DFT results

Q: What does MGGAC give for Sb2SSeI2 [Pm, #6]?
A: The calculated widest gap near the Fermi level is 1.457 eV and the calculated gap between filled and empty levels is 1.457 eV.

Q: What does hybrid DFT (HSE06) give for Ge_Pb (site 2 of 2) in AcFePb2O6 [R3, #146] (1 in 6)?
A: The calculated widest gap near the Fermi level is 1.634 eV, the calculated gap between filled and empty levels is 1.634 eV, the net spin moment of the cell is 15 μB and the largest spin moment on one atom is 4.208 μB.

Task: estimate the DFT (LDA) result for Al3B3N5P [Cm, #8] (remark: doubtful: a reported test of magnetic order or of stability may not show what is said of it).
Answer: calculated widest gap near the Fermi level 1.790 eV and calculated gap between filled and empty levels 1.790 eV

Q: What does DFT (LDA) give for I substituting for Cl in Cs2NaBiCl6 [Fm-3m] (1 in 18)?
A: The calculated widest gap near the Fermi level is 3.265 eV and the calculated gap between filled and empty levels is 3.265 eV.
Experiment gives undoped Cs2NaBiCl6 (Fm-3m) an optical gap of 3.1 eV (powder, diffuse reflectance).

Task: estimate the HSEsol result for CdZn2O3 [I-4m2, #119].
Answer: calculated widest gap near the Fermi level 1.592 eV and calculated gap between filled and empty levels 1.592 eV

Task: estimate the vdW-DF-cx result for Mg2In3GaO8 [R-3m, #166].
Answer: calculated widest gap near the Fermi level 2.082 eV and calculated gap between filled and empty levels 2.082 eV

Task: estimate the GW (G0W0@r2SCAN) result for Mo_Ti in ilmenite-type NiTiO3 (1 in 8) (remark: not the ground state; doubtful).
Answer: calculated widest gap near the Fermi level 1.474 eV and calculated gap between filled and empty levels 0.913 eV

Task: estimate the TPSS result for YAuO2 [P63/mmc].
Answer: calculated widest gap near the Fermi level 2.732 eV and calculated gap between filled and empty levels 2.732 eV